Simulation summary

## ordered Hg2AsBr0.5Cl0.5 (Pmma)
r²SCAN+D4 results
volume: 29.5 Å³/atom

## SnWO4 (stannous tungstate) (C2/c)
hybrid DFT (HSE06) results
volume: 15.5 Å³/atom
experiment: SnWO4 (Pnna): volume = 13.65 Å³/atom (diffraction)

## CHfN3Ti3 (Pm-3m)
DFT (r2SCAN) results
volume: 10.2 Å³/atom

## Li2MgTiO3 (R3m)
DFT (r2SCAN) results
volume: 8.9 Å³/atom